HSE06+D3(BJ) gives InGeBiS (space group P3m1) a volume per atom of 27.5 Å³ per atom. GGA-PBEsol predicts that BaSb (space group P-6m2) has a volume per atom of 41.7 Å³ per atom. GGA-PBEsol gives YZr2Ni2 (space group I4/mmm) a volume per atom of 19.4 Å³ per atom. PET-OMAD-S (machine-learned potential) gives YRuIr (space group Imma) (biaxial ε_∥ = +1.5%, (001) plane) a volume per atom of 17.5 Å³ per atom. r²SCAN gives ScZr4Cu (space group P4/mmm) a volume per atom of 21.5 Å³ per atom. r²SCAN gives Mg4InGaAs2N8 (space group Pm) a volume per atom of 12.3 Å³ per atom. r²SCAN gives cubic perovskite cesium cadmium trichloride a volume per atom of 29.2 Å³ per atom. Experiment gives it a volume of 28.12 Å³/atom (diffraction). rMS-RPBEl predicts that BaPdCuAl (space group R3m) has a volume per atom of 24.3 Å³ per atom. GGA-PBEsol predicts that Mg3Y2Mn (space group P4/mmm) has a volume per atom of 23.4 Å³ per atom. rMS-RPBEl gives In2Al2PSb3 (space group P3m1) a volume per atom of 30.4 Å³ per atom. r²SCAN predicts that Hf3TaV2 (space group P4mm) has a volume per atom of 18.6 Å³ per atom. GGA-PBEsol gives InGa2AlN2As2 (space group Pm) (at 4 GPa) a volume per atom of 16.6 Å³ per atom. r²SCAN predicts that CsCl-type KH (space group Pm-3m) (+1.2% biaxial strain in the (001) plane) (remark: doubtful) has a volume per atom of 19.6 Å³ per atom. As measured, unstrained KH (Fm-3m) has a volume of 23.15 Å³/atom (diffraction). mBEEF gives ScPdSn (space group F-43m) a volume per atom of 21.5 Å³ per atom. LDA gives Ti3AuZn2 (space group P4mm) a volume per atom of 15.1 Å³ per atom. PET-MAD-S 1.6 (machine-learned potential) gives Pb4ZnS2Te3 (space group R3m) a volume per atom of 37.7 Å³ per atom. optPBE-vdW predicts that Hg3Mg2Se5 (space group R3m) has a volume per atom of 29.5 Å³ per atom. HSE12s gives beta-dimagnesium silicide (at 6 gigapascals) a volume per atom of 19.4 Å³ per atom. Experiment gives Mg2Si (Fm-3m) at ambient pressure a volume of 21.34 Å³/atom (diffraction). rev-vdW-DF2 predicts that TaTiPd2 (space group P4mm) has a volume per atom of 15.9 Å³ per atom. r²SCAN gives In2P3N5 (space group I-4m2) (at 2 gigapascals) a volume per atom of 12.5 Å³ per atom. GGA-PBEsol gives Ta3Sn2PbSe6 (space group P-62m) a volume per atom of 23.2 Å³ per atom. HSE06 predicts that Ti (space group Pm-3n) has a volume per atom of 18.0 Å³ per atom. In experiments on Ti (P63/mmc), the volume is 17.66 Å³/atom (diffraction). vdW-DF2 predicts that CsH2N (space group Cm) (+1% biaxial strain in the (100) plane) has a volume per atom of 20.1 Å³ per atom. GGA-PBEsol gives IrPtO4 (space group Cmmm) a volume per atom of 10.7 Å³ per atom. GFN1-xTB (tight binding) gives InAlPAs (space group P3m1) (at 1 GPa) a volume per atom of 23.4 Å³ per atom. SevenNet-0+D3(BJ) (machine-learned potential) gives Li2H4O2BrI (space group Pmm2) (+1% [001] uniaxial strain) a volume per atom of 13.6 Å³ per atom. PBEsol+D3(BJ) predicts that Ca3SiO (space group Imma) has a volume per atom of 19.4 Å³ per atom. Experimentally, Ca3SiO (Pnma) has a volume of 20.98 Å³/atom (diffraction). r²SCAN predicts that Sc3Rh3Ge2Si (space group P-62m) has a volume per atom of 16.1 Å³ per atom. GGA-PBEsol predicts that Ga5NP4 (space group R3m) has a volume per atom of 18.3 Å³ per atom. r²SCAN gives SrZn2F6 (space group P-31m) (-2% uniaxial strain along [1-100]) a volume per atom of 14.1 Å³ per atom. r2SCAN+D3(BJ) predicts that Ba2OsO6 (space group P-3m1) has a volume per atom of 14.1 Å³ per atom. HSE06 predicts that La3Y3Zn3Mg2Al (space group Imm2) has a volume per atom of 26.7 Å³ per atom.